Calculated properties

Crystal	Space group	Theory	Result	experimental value
zinc-blende BP	-	HSE	calculated smallest valence-to-conduction band separation at the same k-point 4.35 eV; mass density 3.00 g/cm3; energy relative to the most stable decomposition products -303 meV/atom	density = 2.9 g/cm³ (cubic, 298 K); BP (F-43m): smallest direct gap = 4.25 eV (film, photo- and electroreflectance)
CsCrCl3	P3121	r2SCAN+U	largest local moment 3.49 Bohr magnetons; saturation magnetic polarisation J_s 0.35 T; energy gain of the FM state over the most stable alternative spin configuration 54 meV per magnetic atom	CsCrCl3 (phase not stated): ordered moment = 3.2 μB (for Cr, neutron diffraction)